Computed values

Task: estimate the AM05 result for NbZrSr2O6 (space group P4/mmm) (started as P4mm).
Answer: volume 13.6 Å³ per atom

Task: estimate the r2SCAN result for Ba2SbTaO6 (space group Fm-3m) (at 10 GPa).
Answer: volume 14.5 Å³ per atom

Experimentally, Ti (P63/mmc) has a volume of 17.64 Å³/atom (diffraction).
Task: estimate the PW91 result for hcp Ti.
Answer: volume 17.2 Å³ per atom

In the lab, Ga3Pd5 (Pbam) shows a volume of 14.35 Å³/atom (diffraction).
Task: estimate the PET-OMat-S (machine-learned potential) result for Ga3Pd5 (space group Pbam).
Answer: volume 15.1 Å³ per atom

Q: What does PBEsol give for Nb2S5 (space group I4/mmm)?
A: The volume is 33.6 Å³ per atom.

In the lab, unstrained KTaO3 (Pm-3m) shows a volume of 12.69 Å³/atom (298 K, diffraction).
Q: What does MACE-MPA-0 (machine-learned potential) give for KTaO3 (space group Pm-3m) (+1.6% biaxial strain in the (001) plane)?
A: The volume is 13.4 Å³ per atom.

As measured, Pb2Se2VO8Cl (P21) has a volume of 15.75 Å³/atom (293 K, diffraction).
Task: estimate the PBEsol result for Pb2Se2VO8Cl (space group P21).
Answer: volume 15.5 Å³ per atom

Task: estimate the PBE result for Al2Mg2InScO8 (space group Pm) (at 3 GPa).
Answer: volume 11.1 Å³ per atom

Task: estimate the LDA result for HfCuN2 (space group P3m1) (-3% uniaxial strain along [0001]).
Answer: volume 11.0 Å³ per atom

Q: What does r2SCAN give for SrRu2As2 (space group I4/mmm)?
A: The volume is 19.9 Å³ per atom.

Task: estimate the CHGNet 0.3.0 (machine-learned potential) result for CrO (space group P42/mmc) (-0.8% biaxial strain in the (001) plane).
Answer: volume 12.6 Å³ per atom

Q: What does PET-OMAD-S (machine-learned potential) give for Al2Sc3BN6 (space group P3m1)?
A: The volume is 11.6 Å³ per atom.

Task: estimate the PBE result for La4B2N5 (space group C2/m).
Answer: volume 15.2 Å³ per atom

Experiment gives unstrained CuAl2 (I4/mcm) a volume of 14.96 Å³/atom (diffraction).
Q: What does EAM (force field) give for fluorite-type CuAl2 (-0.5% biaxial strain in the (111) plane)?
A: The volume is 15.1 Å³ per atom.

Measurements on FeS (P-62c) find a volume of 15.10 Å³/atom (diffraction).
Q: What does PBE give for FeS (space group P63/mmc)?
A: The volume is 12.2 Å³ per atom.

Task: estimate the Tersoff (force field) result for ordered Ge0.9375Si0.0625 (space group P3m1) (+2.4% biaxial strain in the (0001) plane).
Answer: volume 23.3 Å³ per atom

Task: estimate the SevenNet-l3i5 (machine-learned potential) result for VRuO4 (space group Cmmm).
Answer: volume 10.7 Å³ per atom

Q: What does PBEsol give for In2Cu3Ni3 (space group Pmm2)?
A: The volume is 13.0 Å³ per atom.

Q: What does PBEsol give for ordered GaSb0.25As0.75 (space group P3m1)?
A: The volume is 24.1 Å³ per atom.

As measured, Os3LuB2 (P6/mmm) has a volume of 13.16 Å³/atom (diffraction).
Task: estimate the r2SCAN result for Os3LuB2 (space group P6/mmm).
Answer: volume 13.1 Å³ per atom

Task: estimate the MACE-MPA-0 (machine-learned potential) result for chalcopyrite SnMgP2.
Answer: volume 25.2 Å³ per atom

Task: estimate the PBEsol result for SnAu2Te3 (space group Imm2).
Answer: volume 31.9 Å³ per atom

Task: estimate the PBE result for CrMn3O8 (space group C2/m) (-1.6% uniaxial strain along [001]).
Answer: volume 9.4 Å³ per atom

Q: What does WC give for WTiCN (space group R3m) (at 6 GPa)?
A: The volume is 9.8 Å³ per atom.